Simulation summary

According to HSE, monoclinic vanadium diphosphide [C2/m] (-0.8% strain applied along the [001] axis) has a volume of 13.2 Å³/atom. At the HSE06+D3(BJ) level, NICl [P-1] shows a volume of 31.0 Å³/atom. At the vdW-DF2 level, hexagonal AuBaCu [P-6m2] shows a volume of 29.6 Å³/atom. At the DFT-LDA level, rhombohedral Cd$_4$S$_2$Te$_3$Zn [R3m] shows a volume of 27.9 Å³/atom. At the r²SCAN level, Cd2ZnSeTeS [Cc] shows a volume of 27.3 Å³/atom. At the vdW-DF2 level, SrRuTeO6 [P312] shows a volume of 15.2 Å³/atom. At the WC level, CaCd2ZnSe4 [R3m] shows a volume of 28.4 Å³/atom. At the r2SCAN+SOC level, Sn3Si2 [R-3m] shows a volume of 28.7 Å³/atom. At the PET-OMAD-S (machine-learned potential) level, YNbO4 [P2/c] shows a volume of 12.0 Å³/atom. In experiments on YNbO4 (C2/c), the volume is 12.22 Å³/atom (diffraction). At the SOGGA level, monoclinic AlBa$_2$Zn$_2$ [C2/m] shows a volume of 28.2 Å³/atom. According to vdW-DF-C09, tetragonal AlPPt$_5$ [P4/mmm] has a volume of 15.0 Å³/atom. According to r2SCAN+D3(BJ), NaCl-type magnesium selenide (+2.4% strain applied along the [001] axis) has a volume of 20.3 Å³/atom. At the GGA-PBEsol level, orthorhombic Ag$_4$Al [Immm] (external pressure of 10 GPa) shows a volume of 15.2 Å³/atom. At the GGA-PBEsol level, BeCu2Cl4 [I-42m] shows a volume of 19.4 Å³/atom. According to HSE, rhombohedral Cd$_3$HgS$_3$Se [R3m] has a volume of 26.4 Å³/atom. According to GGA-PBEsol, wurtzite aluminum antimonide has a volume of 29.3 Å³/atom. Experimentally, AlSb (F-43m) has a volume of 28.86 Å³/atom (diffraction). According to PET-OMat-S (machine-learned potential), tetragonal C$_3$Ge$_2$Sn$_5$ [I-4m2] has a volume of 21.2 Å³/atom. According to SG4, tetragonal yttrium orthovanadate [P4/nbm] has a volume of 11.5 Å³/atom. Experiment gives YVO4 (I41/amd) a volume of 13.28 Å³/atom (diffraction). At the r2SCAN+SOC level, tetragonal Ge$_3$SiTi$_4$Zr$_4$ [I4mm] shows a volume of 18.0 Å³/atom. According to PET-OMat-S (machine-learned potential), tetragonal MgSe$_3$Zn$_2$ [I-4m2] has a volume of 24.7 Å³/atom. According to PET-MAD-S 1.6+D3(BJ) (machine-learned potential), trigonal ClI$_5$P$_3$Rh$_3$ [P31m] has a volume of 24.9 Å³/atom. At the HISS+SOC level, monoclinic aluminium phosphate [P2$_1$] shows a volume of 16.1 Å³/atom. As measured, AlPO4 (P3121) has a volume of 12.89 Å³/atom (diffraction). At the vdW-DF level, CaYGaSi [Amm2] shows a volume of 24.6 Å³/atom. According to r²SCAN, monoclinic ordered Sn$_{0.4}$Si$_{0.4}$Ge$_{0.2}$ [Cm] has a volume of 26.0 Å³/atom.